Computed values

Compound, Symmetry, System, Functional, Remark, Result, measured
BaMg6Sn2, P4/mmm, "neutral Sn-on-Mg antisite (14-fold site), 36-atom cell", r2SCAN+SOC, -, density of states within about 0.4 eV of the Fermi energy 0.317 states/eV per atom, -
hexalithium uranate, #166, "sodium substitutional on lithium, 8.33% Na", HSE06, -, computed maximum bandgap in the neighbourhood of the Fermi energy 4.171 eV; computed E_gap (HOMO-LUMO) 4.171 eV, -
As1 Pd1 S1, #198, -, r²SCAN, -, length of lattice vector a 5.991 angstrom, a = 5.951 Å (diffraction)
Mn2 Pd1 Pt1 Te8, #12, -, WC, doubtful: it includes the strain energy of another functional's geometry, mixing energy relative to MnPdTe4 and MnPtTe4 in the P2/m structure -0.036 meV atom⁻¹, -
Heusler NbRu2Al, -, "tungsten substitutional on niobium, 1 in 8", OFR2, doubtful: it includes the strain energy of another functional's geometry, substitutional energy 1.21 eV, -
Nb2GeO6, Cc, "Bi substituting for Nb (site 1 of 2), 12.5% Bi", HSE06, -, computed maximum bandgap in the neighbourhood of the Fermi energy 1.529 eV; computed E_gap (HOMO-LUMO) 1.529 eV, -
In1 Te1 Zr1, #139, "(100) slab, 6.0 Å film", HSE12s, doubtful: it includes the strain energy of another functional's geometry, γ_surf 1.05 J m⁻², -
Al1 Hf1 Ni1, #189, "(10-10) slab, 5.9 Å film", PET-OMat-S (machine-learned potential), -, γ_surf 2.08 J m⁻², -
As1 Fr1 Sn1, #186, "(10-10) slab, 7.3 Å film", PBEsol, -, electron affinity (EA) 2.64 eV, -
Al3 V2, #213, -, PBEsol, without LO-TO splitting, ω_max(Γ) 373 cm⁻¹, -
B3 Nb2, #63, -, PBEsol, -, density of states within about 0.4 eV of the Fermi energy 0.280 states/eV per atom, -
Al1 Li1 Pd1 Zr1, #216, -, evGW0@r2SCAN, -, computed maximum bandgap in the neighbourhood of the Fermi energy 1.215 eV; computed E_gap (HOMO-LUMO) 1.215 eV, -